Calculated properties

| Compound | Space group | Method | Remark | Calculated band gap [eV] | experiment |
|---|---|---|---|---|---|
| Al3 Co4 Ge1 | Pmmm, No. 47 | r²SCAN | - | 0.0 | - |
| Ga11 N1 O15 | P1, No. 1 | HSE06 | - | 3.5 | - |
| As1 Mg2 P3 Sn2 | C2, No. 5 | HSE06 | - | 1.9 | - |
| CrVO4-type InVO4 | - | G0W0 with spin-orbit coupling | - | 5.5 | - |
| Cu1 S8 Sn4 | F-43m, No. 216 | r²SCAN | - | 0.0 | - |
| α-ZnP2O6 | - | r²SCAN | - | 5.7 | - |
| O1 Ti6 | P-31m, No. 162 | r²SCAN | - | 0.0 | - |
| SrZn2As2 | P-3m1 | HSE06 | - | 1.1 | - |
| S1 Si1 Y2 | I41/amd, No. 141 | r²SCAN | - | 0.0 | - |
| monoclinic SrAl2O4 | - | r2SCAN0 | - | 7.1 | optical gap 6.5 eV (onset of fundamental absorption in VUV spectra) |
| Hg1 Nd4 Te3 | Cmmm, No. 65 | r2SCAN+rVV10 | 4f levels left out | 0.0 | - |
| 8H-Ba2CrTaO6 | - | r2SCAN+U | - | 2.7 | - |
| Al2 B2 Ba1 O7 | R32, No. 155 | HSE06 | - | 6.4 | optical gap 6.19 eV |
| Li7 Nb1 O30 Ti12 | R3, No. 146 | r2SCANh | - | 4.1 | - |
| Be1 Te4 Zn3 | P-43m, No. 215 | r2SCAN0 | - | 3.7 | - |
| Ca2 Co1 O3 | Immm, No. 71 | HSE06 | - | 2.4 | - |